## monoclinic disodium carbonate
revPBE+D3(BJ) results
volume: 11.4 Å³/atom
experiment: volume 11.52 Å³/atom (diffraction)

## PbSe2Sn in R-3m
DFT-PBE results
volume: 28.8 Å³/atom

## cubic perovskite yttrium monoaluminate
WC results
volume: 10.0 Å³/atom
experiment: YAlO3 (P63/mmc): volume 12.34 Å³/atom (diffraction)

## B2 NiAl in Pm-3m, +1% uniaxial strain along [111]
DFT (LDA) results
volume: 11.4 Å³/atom
experiment: unstrained NiAl (Pm-3m): volume 11.96 Å³/atom (diffraction)

## WO3 in Pm-3m, -1.6% uniaxial strain along [001]
WC results
volume: 13.6 Å³/atom
experiment: unstrained WO3 (P21/c): volume 13.22 Å³/atom (diffraction)

## ordered Si0.5Sn0.5 in P63mc
DFT-PBEsol results
volume: 26.9 Å³/atom

## YBa2Cu3O7 in Pmmm
DFT-PBE results
volume: 13.9 Å³/atom
experiment: volume 13.33 Å³/atom (diffraction)

## IrNiSi2 in Pmn21, (001) in-plane biaxial strain of -3%
PET-OMAD-S (machine-learned potential) results
volume: 12.8 Å³/atom

## In in Im-3m
DFT (r2SCAN) results
volume: 26.6 Å³/atom
experiment: In (I4/mmm): volume 26.02 Å³/atom (diffraction)

## NbMo in Cmmm, at 16 GPa
DFT-PBEsol results
volume: 15.4 Å³/atom

## AsGaIn2Sb2 in P3m1, at a pressure of 6 GPa
r2SCAN+rVV10 results
volume: 27.7 Å³/atom

## antifluorite dilithium telluride
DFT (r2SCAN) results
volume: 23.2 Å³/atom
experiment: volume 22.93 Å³/atom (diffraction)